Au5Sn (R32), under uniaxial strain of -0.75% in the [0001] direction by DFT (PBEsol) (remark: doubtful: the k-mesh, or the interpolation on it, may be too coarse) => energy relative to the unstrained cell 0.410 meV/atom, uniaxial stress, positive in tension -0.856 GPa
Rb2K2AuICl2 (P2/m) by DFT (PBEsol) => mean electronic relative permittivity 2.912, long-wavelength refractive index (mean over directions) 1.706
beta-cristobalite silicon dioxide (I-42d) by DD-PBE0 => calculated smallest direct gap 10.44 eV [experimental value: SiO2 (P42/mnm): optical gap = 8.75 eV (single crystal, 290 K, optical absorption threshold)]
Ti2SSe2Te (P3m1) by r2SCAN+rVV10 (remark: without LO-TO splitting) => highest zone-center phonon frequency 347 cm⁻¹
TiWC (Pmn21) by DFT (r2SCAN) => formation energy -0.56 eV per atom
Ca2AgAuP2 (C2/m) by DFT (r2SCAN) => formation energy -0.93 eV per atom
BaCuGa (P4/nmm), cell parameters taken from BaPdGa by DFT (r2SCAN) => density of states within about 0.2 eV of the Fermi level 0.915 states/eV per atom, Drude plasma energy (mean over directions) 3.186 eV, Drude plasma energy (in the basal plane) 3.732 eV, Drude plasma energy (along c) 1.613 eV, resistivity times mean free path, ρλ (mean over directions) 18.58 10⁻¹⁶ Ω m², resistivity times mean free path, ρλ (in the basal plane) 13.75 10⁻¹⁶ Ω m²
TaIrNi (Imm2) by DFT (PBEsol) => lowest optical phonon at the zone centre (negative if imaginary) 117.4 cm⁻¹
ZrNbSi2Sb2 (P4mm) by DFT (PBEsol) => bulk modulus 131 GPa
TiSn2O6 (P-31m), cell parameters taken from ZrSn2O6 by DD-RSH-CAM => calculated smallest direct gap 4.829 eV
Ni3In (Pm-3m) by hybrid DFT (HSE06) => density of states within about 0.4 eV of the Fermi level 0.316 states/eV per atom, spin polarisation near the Fermi level -18.74 %, largest spin moment on one atom 0.588 μB
In2AlPSb2 (P1) by DFT (PBEsol) => calculated band gap 0.24 eV
WPt (P-1) by EAM (force field) (remark: doubtful) => volume 16.5 Å³ per atom
ruthenium oxide (RuO2) (P42/mnm), +3.38% shear, axes [100] and [001] by DFT (r2SCAN) => electron-phonon coupling constant λ 0.616, electrons' mean free path at 300 K 5.283 nm
MgPd2Ga (P4/mmm) by HISS (remark: doubtful: it relaxed to a cell whose proportions differ from the given one's by over 8%) => volume 14.9 Å³ per atom
NaAg4Cl5 (I4/mmm), +1.5% [001] uniaxial strain, lateral dimensions fixed by DFT (PBEsol) => lowest optical phonon at the zone centre (negative if imaginary) 21.93 cm⁻¹
Mn2OSe (I-42d), cell parameters taken from Zn2OSe by DFT (r2SCAN) => lowest optical phonon at the zone centre (negative if imaginary) 31.30 cm⁻¹
InP (P42/mnm) by HSEsol => calculated smallest direct gap 1.392 eV [experimental value: InP (F-43m): band gap = 1.3 eV (300 K)]
Sc2SeTe (R-3m) by DFT (LDA) => elastic constant C13 64.60 GPa, elastic constant C33 134.9 GPa, elastic constant C44 66.80 GPa, Poisson's ratio (Hill average) 0.282, longitudinal speed of sound in a polycrystal 5.003 km/s, transverse speed of sound in a polycrystal 2.757 km/s
TiNbC2 (R3m) by DFT (r2SCAN) => lowest optical phonon at the zone centre (negative if imaginary) 186.7 cm⁻¹
CsRbZn2Bi2 (P4mm) by MACE-MPA-0 (machine-learned potential) => volume 36.4 Å³ per atom
hafnium disulphide (HfS2) (P63mc) by r2SCAN+D3(BJ) => density 5.939 g/cm³, mean distance to the nearest neighbour 2.540 Å, lattice constant a 3.631 Å, lattice constant c 11.88 Å, mean distance from the Hf site to its 6 nearest neighbours 2.541 Å [experimental value: HfS2 (hexagonal, P-3m1): density = 6.03 g/cm³ (theoretical density)]
SrSnSe2 (Cm) by hybrid DFT (HSE06) => calculated band gap 0.82 eV
Pt2Ni2GeSi (P4mm) by DFT (r2SCAN) => lattice constant a 3.594 Å, lattice constant c 6.091 Å, density 12.84 g/cm³, mean distance to the nearest neighbour 2.343 Å, mean distance from Pt to its 13 nearest neighbours 2.810 Å
Ta2NbSb (Ama2) by optB88-vdW (remark: doubtful: it includes the strain energy of another functional's geometry) => formation energy -0.10 eV per atom
BaCaN4 (C2) by DFT (r2SCAN) => density of states within about 0.4 eV of the Fermi level 0.473 states/eV per atom
calcium magnesium oxide (CaMgO2) (Pmmn), +1.6% isotropic strain within the (001) plane by DFT (PBEsol) => volume 11.8 Å³ per atom
TiTa2Si2 (P4/mbm) by PET-MAD-S 1.6 (machine-learned potential) (remark: without LO-TO splitting) => highest zone-center phonon frequency 473 cm⁻¹
MgBe2SeS2 (Cc), +1.2% uniaxial strain along [001] by PBE0-1/3+SOC => volume 17.8 Å³ per atom
FeIr4 (R-3m) by WC => density of states within about 0.2 eV of the Fermi level 1.024 states/eV per atom, spin polarisation near the Fermi level -5.12 %, largest spin moment on one atom 2.505 μB
PbTiF6 (Fm-3m) by PET-MAD-S 1.6 (machine-learned potential) (remark: without LO-TO splitting) => highest zone-center phonon frequency 625 cm⁻¹
ScAgGa (P-6m2), under uniaxial strain of +0.75% in the [1-100] direction by DFT (PBEsol) => volume 17.9 Å³ per atom